First-principles data

[PET-OMat-S (machine-learned potential)] ZrS (space group P63mc): cell volume per atom = 21.7 Å³ per atom; vs experiment: ZrS (P4/nmm): volume = 19.88 Å³/atom (diffraction)
[DFT (LDA)] ZnSnS (space group P21/m), keeping the HgSnS lattice: electronic density of states near the Fermi level (within about 0.2 eV) = 0.252 states/eV per atom
[r2SCAN-L] WMn2Ge (space group P4/mmm): theoretical energy gap = 0.00 eV
[DFT-PBEsol] Ni3Te4 (space group C2/m), keeping the Sn3Te4 lattice: average nearest-neighbour interatomic distance = 2.474 angstrom, ⟨dNN⟩ (Ni site, 6-fold coordination) = 2.950 angstrom
[TASK] BaSrAg2Sb2 (space group P-3m1): me* = 0.30 m_0
[mBJ] K2MnGeF6 (space group R-3): highest spin magnetic moment among all atomic sites = 4.624 μ_B
[DFT-HSE06] Y4Al3GaO12 (space group P-1): theoretical energy gap = 7.38 eV
[MVS] CuAuAl2Te4 (space group I-4), at 2 GPa: directional harmonic mean hole mass ⟨1/mh*⟩⁻¹ = 0.438 m_0